[DFT (PBEsol)] SnGeSeTe in Pmm2: average volume per atom = 27.3 A^3/atom
[PW91] ordered Ni₂Ge₀.₅Si₀.₅ in P6̄m2: average volume per atom = 11.5 A^3/atom
[rev-vdW-DF2] Sb₄NI in P3m1: average volume per atom = 26.2 A^3/atom
[MACE-MPA-0 (machine-learned potential)] Mn₂PtPdNi₄ in Pmmm: average volume per atom = 12.8 A^3/atom
[DFT (r2SCAN)] Ba₂YCu₃O₈ in P4/mmm, -1% biaxial strain in the (001) plane: average volume per atom = 12.1 A^3/atom
[SevenNet-l3i5+D3(BJ) (machine-learned potential)] Pb₂HfZrO₆ in P4mm, +1.6% biaxial strain in the (110) plane: average volume per atom = 14.9 A^3/atom
[DFT (r2SCAN)] SrSc₂ZrO₆ in R32: average volume per atom = 12.7 A^3/atom
[DFT (PBEsol)] Y₃Si₆N₁₁ in P4bm: average volume per atom = 11.9 A^3/atom
[PET-MAD-S 1.6 (machine-learned potential)] In₆PAs₃Sb₂ in P3m1, -3.6% biaxial strain in the (0001) plane: average volume per atom = 28.6 A^3/atom
[DFT (PBEsol)] GaAl₂ in C2/c, at 8 GPa: average volume per atom = 15.3 A^3/atom
[DFT (PBEsol)] CoPd2NiGe4 in Pm, -1.5% biaxial strain in the (001) plane: average volume per atom = 14.2 A^3/atom
[DFT (PBEsol)] NbTi₂TaGe₄ in Pmmm, at 16 GPa: average volume per atom = 14.6 A^3/atom
[GFN1-xTB (tight binding)] Ga2AlAs3 in I-4m2: average volume per atom = 23.2 A^3/atom
[r2SCAN+rVV10] Mn₂P₂S₃Se₃ in R3, +1% biaxial strain in the (0001) plane: average volume per atom = 22.2 A^3/atom
[MACE-MPA-0 (machine-learned potential)] Sr₆SiGeO₂ in Pmma, Pmma order with 33% unlike pairs: average volume per atom = 25.7 A^3/atom
[PBE+D3] rutile GeO2 in P42/mnm, at 15 GPa: average volume per atom = 9.3 A^3/atom [expt.: GeO2 (P42/mnm) at ambient pressure: volume 9.21 Å³/atom (diffraction)]
[PBEsol+D3(BJ)] BiTeCl in P63mc: average volume per atom = 30.1 A^3/atom
[MACE-MPA-0 (machine-learned potential)] ZnTe in F4̄3m: average volume per atom = 29.9 A^3/atom [expt.: volume 28.22 Å³/atom (diffraction)]
[MACE-MPA-0 (machine-learned potential)] MoSiC₂ in P6₃mc: average volume per atom = 11.6 A^3/atom
[PET-OMAD-S (machine-learned potential)] In₃P₂As in P3m1: average volume per atom = 26.3 A^3/atom
[PET-MAD-S 1.6 (machine-learned potential)] ZnWO₄ in P2/c: average volume per atom = 10.9 A^3/atom [expt.: volume 11.07 Å³/atom (293 K, diffraction)]
[DFT (PBEsol)] Li₂AsCl in P6̄m2, at 6 GPa: average volume per atom = 15.7 A^3/atom
[PBE+D3(BJ)] As in Cmce: average volume per atom = 21.7 A^3/atom [expt.: volume 22.43 Å³/atom (diffraction)]
[MACE-MPA-0 (machine-learned potential)] Zn4HfSnO8 in P2/m: average volume per atom = 12.1 A^3/atom